Compound	Symmetry	Case	Functional	Atomic volume [Å^3/atom]	experiment
chromium oxide (CrO3)	Ama2	(001) biaxial strain, ε = -3.6%	PBE+D3(BJ)	14	unstrained CrO3 (Ama2): volume 14.71 Å³/atom (diffraction)